Sc2LuAlO6 in P-6m2
functional: PBEsol
B_0: 175 GPa

Mg7PbSe6Te2 in Amm2
functional: PET-OMat-S (machine-learned potential)
B_0: 39 GPa

In4TeSe2S in P3m1
functional: PET-MAD-S 1.6+D3(BJ) (machine-learned potential)
B_0: 29 GPa

CsCl-type LiAg
functional: r2SCAN
B_0: 44 GPa

rock-salt LuTe in Fm-3m
functional: PBE
B_0: 66 GPa

SbZn3 in Pm-3m, lattice parameters set to TiZn3 values
functional: LDA
B_0: 239 GPa

Zr3Al in Pm-3n, lattice parameters set to Nb3Al values
functional: r2SCAN
B_0: 196 GPa

Zn2Ge in Fd-3m
functional: PBEsol
B_0: 81 GPa

LaRhGa3 in I4mm
functional: PET-OMat-S (machine-learned potential)
B_0: 78 GPa

B2AlP2Sb in P3m1
functional: MACE-MPA-0 (machine-learned potential)
B_0: 95 GPa

Sr4Bi2O in I4/mmm
functional: SevenNet-0 (machine-learned potential)
B_0: 35 GPa

rhombohedral germanium(II) selenide
functional: PBEsol
B_0: 50 GPa
observed: GeSe (Pnma): bulk modulus = 37.9 GPa

TaMoS4 in P-6m2
functional: PBE+D3(BJ)
B_0: 60 GPa

WNbCN in P4/mmm
functional: PBE
B_0: 335 GPa

Mo2Cr2CN3 in P-3m1
functional: MACE-MPA-0 (machine-learned potential)
B_0: 388 GPa

YLuF6 in P2/m
functional: PET-MAD-S 1.6 (machine-learned potential)
B_0: 86 GPa

Ag3TaSe2Te2 in Cmm2
functional: PBEsol
B_0: 24 GPa

Sc2AlN3 in I4/mmm
functional: SevenNet-l3i5 (machine-learned potential)
B_0: 215 GPa

LiMgPtSn in F-43m
functional: MACE-MPA-0 (machine-learned potential)
B_0: 84 GPa

WC in F-43m
functional: RPBE
B_0: 264 GPa
observed: WC (WC type, P-6m2): bulk modulus = 384 GPa

Ba3ZrHf2O9 in P4/mmm
functional: PBEsol
B_0: 167 GPa

MgHg2SeTe2 in P3m1
functional: PBE
B_0: 36 GPa

indium mononitride
functional: GFN1-xTB (tight binding)
B_0: 77 GPa
observed: bulk modulus = 140 GPa (wurtzite, X-ray)

HfMoN2 in P-6m2
functional: MACE-MPA-0 (machine-learned potential)
B_0: 280 GPa

TiMo in Cmmm
functional: PBEsol
B_0: 190 GPa

NbW3Si8 in Immm
functional: PET-OMat-S (machine-learned potential)
B_0: 204 GPa

GeSSe in P3m1
functional: LDA
B_0: 44 GPa

fcc elemental tin
functional: PBE+D3(BJ)
B_0: 51 GPa
observed: Sn (I41/amd): bulk modulus = 53 GPa

NaCl-type stannous selenide
functional: rev-vdW-DF2
B_0: 52 GPa
observed: SnSe (alpha-SnSe, GeS type, orthorhombic Pnma): bulk modulus = 31.1 GPa (synchrotron powder XRD in DAC)

yttrium(III) fluoride in Pm-3m
functional: r2SCAN
B_0: 77 GPa

AuPd3In4 in P3m1
functional: MACE-MPA-0 (machine-learned potential)
B_0: 61 GPa

TaNb7C8 in Fmm2
functional: MACE-MPA-0 (machine-learned potential)
B_0: 330 GPa